Within GGA-PBEsol, AgCa2GaTe4 [I-42m] is found to have a m_h* (harmonic average over directions) of 1.539 m_0.

Al₄Rh₅Ti₃ [Pmm2, no. 25] was studied in MACE-MPA-0 (machine-learned potential), where its E_f equals -0.78 eV atom⁻¹.

Cs₂F₅Rh [P4/mmm, no. 123] was studied in SevenNet-0 (machine-learned potential), where its C44 equals 10.98 GPa, its Poisson's ratio from the Hill-averaged bulk and shear moduli equals 0.279, its aggregate compressional wave velocity V_P equals 3.044 km/s, its polycrystalline shear wave velocity equals 1.684 km/s and its Debye temperature from elastic constants equals 197.4 K.

Cu₂S₂SeSn [Cmc2₁, no. 36] was studied in LDA, where its E_f equals -0.33 eV atom⁻¹.

CdSe₅Sn₄ [I4/m, no. 87] (+1.5% biaxial strain in the (001) plane) was studied in PET-OMAD-S (machine-learned potential), where its strain energy equals 4.839 meV atom⁻¹ and its mean biaxial stress (tension positive) equals 1.964 GPa.

rock salt erbium phosphide was studied in PET-OMat-S (machine-learned potential) (remark: not the ground state), where its V/N equals 22.1 Å^3/atom.

Within r²SCAN, CoCrGaRu [F4̄3m, no. 216] (remark: doubtful) is found to have a V/N of 12.4 Å^3/atom.

Within r²SCAN, GeSb4STe6 [P-3m1] (remark: doubtful: it includes the strain energy of another functional's geometry) is found to have an E_f of -0.13 eV atom⁻¹.

In4NPSb2 [P3m1] was studied in GGA-PBEsol, where its density equals 5.797 g/cc, its mean nearest-neighbour distance equals 2.500 Å, its a-axis lattice constant equals 4.189 Å, its lattice parameter c equals 14.10 Å and its average distance from the Sb site to its 4 nearest neighbors equals 2.752 Å.

SnTi₃ [Pm3̄m, no. 221] was studied in HSE06, where its D(E) averaged from about 0.2 eV below to about 0.2 eV above E_F equals 0.678 states/eV per atom and its avg. Fermi velocity v_F equals 3.166 10⁵ m/s.

TiGe [Cmmm] (on the lattice of TiSi) was studied in r²SCAN, where its lowest zone-center optical phonon frequency (negative if imaginary) equals 122.9 cm-1.

Within GGA-PBEsol, AsAu₃Se₄ [P4̄3m, no. 215] is found to have an incompressibility of 70 GPa.

Al₂GeIn₂MgS₈ [Cm, no. 8] was studied in r²SCAN, where its E_f equals -0.93 eV atom⁻¹.

magnesium titanate perovskite [Pnma, no. 62] was studied in SG4, where its theoretical E_g equals 2.45 eV. When MgTiO3 (geikielite, R-3) is measured, the band gap is 3.7 eV.

Ta3WC3 [R3m] was studied in r²SCAN, where its E_f equals -0.44 eV atom⁻¹.

InSe₂ [P3̄m1, no. 164] was studied in HISS, where its V/N equals 23.7 Å^3/atom.

CaCl₈MgSr₂ [Pmmm, no. 47] was studied in PET-OMat-S (machine-learned potential), where its V/N equals 30.0 Å^3/atom.

Al₄In₂P₃Sb₃ [P3m1, no. 156] was studied in HSE06, where its theoretical minimum direct band gap equals 0.280 eV.

Within MACE-MPA-0 (machine-learned potential), Ag₃OPTe₃ [Cm, no. 8] is found to have a lowest zone-center optical phonon frequency (negative if imaginary) of 20.46 cm-1.

Within HSE06+D3, PH₄Br (phosphonium bromide) [P4/nmm, no. 129] is found to have an a-axis lattice constant of 6.004 Å, a lattice parameter c of 4.354 Å, a density of 2.432 g/cc and a mean nearest-neighbour distance of 1.605 Å. In experiments on PH4Br (P4/nmm), a = 6.042, c = 4.378 Å (tetragonal) and the density is 2.37 g/cm³ (tetragonal, powder, X-ray density).

Lu4Sb3Se [Pmm2] was studied in r²SCAN, where its E_f equals -1.33 eV atom⁻¹.

ordered PtGe₀.₅Si₀.₅ [P4/nmm, no. 129] was studied in GGA-PBEsol, where its D(E) averaged from about 0.2 eV below to about 0.2 eV above E_F equals 0.178 states/eV per atom.

MgCd4Zn2Te7 [Imm2] (+2% uniaxial strain along [100], other dimensions held) was studied in r²SCAN, where its theoretical E_g equals 1.32 eV.

Within HSE12s, zinc blende cadmium selenide (+2.4% biaxial strain in the (110) plane, other dimensions held) is found to have a conduction-band effective mass of 0.11 m_0. In experiments on CdSe (F-43m), the electron mass is 0.119 m_e (film, doped, 10.5 nm, 4.2 K, cyclotron resonance).